Calculated properties

- BiPbAg<sub>2</sub>I in P3m1: LDA cell volume per atom 28.6 Å^3/atom
- Lu<sub>2</sub>YLaO<sub>6</sub> in Pm: PBEsol m<sub>e</sub>* 0.59 m_e
- ZnGeN<sub>2</sub> in P-6m2, on the lattice of ZnSiN2: PBE+D3 average DOS within approximately ±0.2 eV of the Fermi level 0.272 states/eV per atom, average Fermi velocity 4.315 10⁵ m/s
- Al2SeS in R3m: PBE+D3(BJ) (remark: without LO-TO splitting) highest phonon wavenumber at q = 0 (without LO–TO splitting) 477 1/cm
- TaSiCSn in P3m1: rev-vdW-DF2 average DOS within approximately ±0.4 eV of the Fermi level 0.660 states/eV per atom
- AlN in P-6m2, started as WC type: rVV10 cell volume per atom 9.1 Å^3/atom [lab value: AlN (P63mc): volume 10.43 Å³/atom (diffraction)]
- Au<sub>3</sub>CsO<sub>2</sub> in P-3m1, on the lattice of CsAg3O2: PBE (remark: doubtful) m<sub>e</sub>* 0.99 m_e
- ZnMgF<sub>4</sub> in P-42<sub>1</sub>m, +1% biaxial strain in the (001) plane: PET-OMat-S (machine-learned potential) energy difference ΔE with respect to the unstrained lattice 1.034 meV per atom, direction-averaged in-plane stress σ<sub>ip</sub> (positive for tension) 1.385 GPa